| Compound | Space group | System | Functional | Calculated band gap [eV] | experiment |
|---|---|---|---|---|---|
| Ag3AsO4 | P-43n | +3% biaxial strain in the (001) plane, other dimensions held | M06-SX | 1.55 | unstrained Ag3AsO4 (P-43n): band gap = 1.55 eV (powder, diffuse reflectance) |
| O₃ReZn | R-3 | - | DSH | 1.12 | - |
| Ag2HgBr2I2 | P1 | -0.75% biaxial strain in the (010) plane | HSE | 2.28 | - |
| Ta2TiN3 | Cm | - | PBEsol+DMFT | 0.00 | - |
| CdCsNaS₄Sn | I-4 | - | HSE | 2.96 | - |
| HfN₄VZr₂ | Pmmm | constrained to the HfZr₂TiN₄ lattice | HSE | 0.00 | - |
| In₃Os | P4₂/mnm | - | HISS | 0.86 | - |
| chalcopyrite CdSnAs2 | I-42d | +1% uniaxial strain along [110] | LDA | 0.00 | unstrained CdSnAs2 (chalcopyrite, I-42d): band gap = 0.26 eV (0 K) |
| D019 Co₃W | P6₃/mmc | -3% strain along the [0001] axis, no transverse cell relaxation | BEEF-vdW | 0.00 | - |
| Mg₂O₆ScTa | R3 | biaxially strained by +0.75% in the (0001) plane | HSE | 6.11 | - |
| Sc6Ga2N | Fm-3m | - | SCAN | 0.00 | - |
| Pd5In | R32 | - | r2SCAN+SOC | 0.00 | - |